Computed values

formula; symmetry; system; method; remark; result; lab value
rhombohedral AlGaO3; R-3; R-3 order with 38% unlike pairs; DFT (LDA); -; computed energy band gap 4.01 eV; AlGaO3 (alloy, R-3c): band gap = 6.45 eV (film, XPS energy-loss onset)
Ge3SSeTe; Cm; -; LAK; -; computed energy band gap 0.17 eV; -
rhombohedral Al2Sc3N5; R-3m; -; r2SCANh; -; computed energy band gap 1.50 eV; -
Mo3Cr3Si2; R32; -1.5% uniaxial strain along [0001]; DFT-PBEsol; -; "density of electronic states g(E) within roughly 0.2 eV on either side of the Fermi level 0.642 states/eV per atom; strain-induced change in total energy 3.315 meV/atom; uniaxial normal stress (compression negative) -5.294 GPa"; -
rhombohedral Fe3Mn; R-3m; -; PET-OMat-S (machine-learned potential); -; bulk elastic modulus 170 GPa; -
tetragonal NbAlSr3O7; I4mm; -; DFT-PBEsol; -; volume per atom 13.0 A^3/atom; -
Ga4Al4P3As5; Pm; -; HSE06@PBE; -; computed energy band gap 1.86 eV; -
Ni8Ge3Si; Imm2; at 6 GPa; DFT-PBEsol; -; volume per atom 10.9 A^3/atom; -
monoclinic In6P5As; Cm; -; HSEsol; -; computed minimum direct energy gap 1.071 eV; -
rhombohedral magnesium metagermanate; R32; -; rigid-ion Morse (force field); -; lowest zone-centre optic mode frequency (negative when imaginary) 188.2 cm-1; -
tetragonal gold(I) chloride; I4/mmm; -; r2SCAN+D3(BJ); -; formation energy 0.03 eV atom⁻¹; AuCl (I41/amd): formation enthalpy = -36.4 kJ/mol (298 K)
rhombohedral SnZn2GeO6; R3; -; SevenNet-0 (machine-learned potential); -; "Hill-averaged shear modulus G_H 74.88 GPa; isotropic Young's modulus in the Voigt–Reuss–Hill (VRH) scheme 197.7 GPa; elastic constant C11 312.9 GPa; elastic constant C12 153.5 GPa; elastic constant C13 118.6 GPa; elastic constant C33 257.6 GPa"; -
scheelite strontium tungstate; -; -1.5% biaxial strain in the (001) plane; HSE06@PBE; -; computed minimum direct energy gap 6.285 eV; -
CaFeO2; P4/mmm; -; DFT-PBEsol; -; volume per atom 11.3 A^3/atom; volume = 12.69 Å³/atom (diffraction)
tetragonal TaAlPb2O6; P4/mmm; -; DFT-PBEsol; -; m_h* (harmonic average over directions) 0.472 m0; -
monoclinic NiPtCo2Fe4; C2/m; -; EAM (force field); -; lowest zone-centre optic mode frequency (negative when imaginary) 89.49 cm-1; -
SnTaSe4; -; nanosheet; DFT-PBEsol; -; computed energy band gap 0.00 eV; -
tetragonal ZrFe2BaO6; P4/mmm; -; DFT-r2SCAN; doubtful; largest local spin magnetic moment μ_spin 3.216 μ_B; -
rhombohedral CdZnTe2; R3m; +2.25% biaxial strain in the (0001) plane; DFT-PBE; -; volume per atom 33.8 A^3/atom; -
tetragonal Cu3Ba2LuO6; P4/mmm; -1.6% biaxial strain in the (001) plane; DFT-PBEsol; -; volume per atom 14.0 A^3/atom; unstrained Cu3Ba2LuO6 (P4/mmm): volume = 14.55 Å³/atom (diffraction)
MnFeCo2; Imm2; +1.2% biaxial strain in the (001) plane; DFT-PBEsol; -; volume per atom 11.3 A^3/atom; -
SnZrS2Se2; -; nanosheet; DFT-PBEsol; -; "lattice parameter a 3.676 Å; unit cell dimension b 6.526 Å; average nearest-neighbor distance 2.583 Å; geometric thickness (center to center of the outermost atoms) 3.201 Å; minimum distance from Se to its nearest neighbors 2.678 Å; maximum distance from Se to its first-shell neighbors 2.730 Å"; -
Zr2NbN3; P-3m1; +2.4% biaxial strain in the (11-20) plane; PET-OMAD-S (machine-learned potential); -; volume per atom 11.7 A^3/atom; -
Hg2Cd2SeSTe2; Pmm2; -; PW91; -; volume per atom 32.8 A^3/atom; -